Calculated properties

ordered W0.5Mo0.5Te2 (Pmma), neutral Te vacancy defect (next to 2 Mo and 1 W), 24-atom supercell, elemental reference states by rev-vdW-DF2 -> energy of formation 2.89 eV
rock-salt SnTe (Fm-3m) by PBEsol -> V/N 30.9 Å^3/atom; vs experimental value: volume 31.11 Å³/atom (diffraction)